Compound  Space group  System  Functional  Remark  Result  observed
GeSi$_{5}$  C222  -  DFT-PBEsol  -  mean electron effective mass 0.32 electron masses  -
Ga$_{2}$Co$_{2}$Lu  I4/mmm  -  AM05  -  density of states within about 0.2 eV of the Fermi level 0.540 states/eV per atom  -
Ag$_{8}$Ni  I4/mmm  -  DFT-PBEsol  -  formation energy 0.08 eV per atom  -
CuPt$_{5}$P  P4/mmm  -1.2% strain applied along the [100] axis  DFT-PBEsol  -  density of states within about 0.2 eV of the Fermi level 0.768 states/eV per atom; energy relative to the unstrained cell 1.040 meV/atom; uniaxial stress, positive in tension -1.757 GPa  -
Zr$_{2}$I$_{4}$BrCl  Pm  -  HSE06+D3(BJ)  -  theoretical smallest direct gap 1.050 eV  -
Co$_{2}$CrGe  P4/mmm  under an applied pressure of 2 GPa  MS-B86bl  -  density of states within about 0.2 eV of the Fermi level 0.344 states/eV per atom; mean Fermi velocity 3.287 10⁵ m/s; spin polarisation near the Fermi level 94.53 %; largest spin moment on one atom 2.166 μB  -
Sn$_{5}$Ba$_{3}$  Cmcm  +3% biaxial strain in (001), no Poisson relaxation  PBEsol+D3  -  energy relative to the unstrained cell 14.77 meV/atom; mean in-plane stress, positive in tension 2.198 GPa  -
Cu$_{2}$Rh$_{5}$Mn  I4/mmm  (100) in-plane biaxial strain of +0.8%  HSEsol  -  theoretical band gap 0.00 eV  -
AgDySe$_{2}$  R$\bar{3}$m  -  MACE-MPA-0 (machine-learned potential)  -  volume 24.7 Å³ per atom  -
VTiCSi  P$\bar{3}$m1  -2.4% [0001] uniaxial strain, lateral dimensions fixed  hybrid DFT (HSE06)  -  density of states within about 0.2 eV of the Fermi level 0.301 states/eV per atom; energy relative to the unstrained cell 9.045 meV/atom; uniaxial stress, positive in tension -10.22 GPa  -
AlScY$_{2}$O$_{6}$  C2/m  -  hybrid DFT (HSE06)  -  mean distance from the Y site to its 5 nearest neighbours 2.292 Å  -
Ga2Al3BAs6  Cm  -  DFT-PBEsol  -  hole mass (harmonic mean over directions) 0.163 m_e  -
NbBiCa$_{2}$O$_{6}$  C2/m  -  r²SCANh  -  theoretical smallest direct gap 3.070 eV  -
Mo$_{2}$HfO$_{8}$  P$\bar{3}$m1  -  MVS  -  mean electron effective mass 0.91 electron masses  -
FeAl  Pm-3m  -  r²SCAN+SOC  -  net magnetic moment 0.40 μB per atom  -
Co$_{5}$VNb$_{4}$  P4/mmm  -  MACE-MPA-0 (machine-learned potential)  -  formation energy -0.09 eV per atom  -
HFeOSe  Pm  -2% biaxial strain in the (010) plane  DFT (r2SCAN)  -  lattice constant a 5.794 Å; lattice constant b 3.148 Å; lattice constant c 5.948 Å; density 4.675 g/cm³; mean distance to the nearest neighbour 1.618 Å; shortest distance from Fe to its first shell of neighbours 1.809 Å  -
cyclohexasulfur (S)  -  (0001) in-plane biaxial strain of +0.75%  r²SCAN+D3(BJ)  -  hole mass (harmonic mean over directions) 2.344 m_e; energy relative to the unstrained cell 0.189 meV/atom; mean in-plane stress, positive in tension 0.266 GPa  -
Sn$_{2}$PtCo$_{2}$Pd  P3m1  -  PET-OMat-S (machine-learned potential)  -  lowest optical phonon at the zone centre (negative if imaginary) 62.29 cm⁻¹  -
Sc2CoGa  P4/mmm  -  WC  -  volume 16.4 Å³ per atom  -
C$_{24}$H$_{12}$Cl$_{4}$N$_{4}$O$_{2}$S$_{8}$  P$\bar{1}$  under an applied pressure of 1 GPa  rVV10  -  volume 12.1 Å³ per atom  C24H12Cl4N4O2S8 (P-1) at ambient pressure: volume 13.26 Å³/atom (293 K, diffraction)
Al$_{3}$Co$_{4}$Ti$_{2}$  P$\bar{3}$m1  -  vdW-DF-cx+SOC  -  net magnetic moment 0.17 μB per atom  -
HfZrTi2Se8  -  sheet, -0.5% uniaxial strain in its plane, at right angles to a shortest lattice vector  hybrid DFT (HSE06)  -  electron affinity 5.18 eV  -
Ag$_{3}$Sr  P6$_{3}$/mmc  -  r²SCAN+SOC  -  energy relative to the R-3m structure -18.19 meV/atom  -
B2 MnNi  -  (001) in-plane biaxial strain of +1%  PBEsol+SOC  -  density of states within about 0.2 eV of the Fermi level 0.737 states/eV per atom; largest spin moment on one atom 3.421 μB; largest orbital moment on one atom, in size 0.045 μB  -
SrPbW2O8  I-4  -  TPSS  -  volume 15.0 Å³ per atom  -
Pd3Cd  Pm-3m  on the lattice of Pd3In  r²SCAN-L  -  density of states within about 0.2 eV of the Fermi level 1.005 states/eV per atom  -
C4H10N2O4  P21/c  -  rVV10  doubtful  mean electron effective mass 4.18 electron masses  -
ZnIn5  Cmmm  -  DFT-PBEsol  -  density of states within about 0.2 eV of the Fermi level 0.433 states/eV per atom  -
Mg3Sn2S2Te3  R3m  -  DFT (r2SCAN)  -  theoretical band gap 0.16 eV  -
rock-salt BaS  Fm$\bar{3}$m  (111) in-plane biaxial strain of +2.4%  G0W0+BSE  -  refractive index at 589 nm with excitons 2.242  unstrained BaS (Fm-3m): refractive index 2.155 (at 589 nm)
Cr$_{2}$Mo$_{3}$C$_{2}$N$_{3}$  I4mm  -  DFT (r2SCAN)  doubtful  density 7.712 g/cm³; mean distance to the nearest neighbour 2.076 Å; lattice constant a 3.004 Å; lattice constant c 21.84 Å; mean distance from the Mo site to its 6 nearest neighbours 2.176 Å  -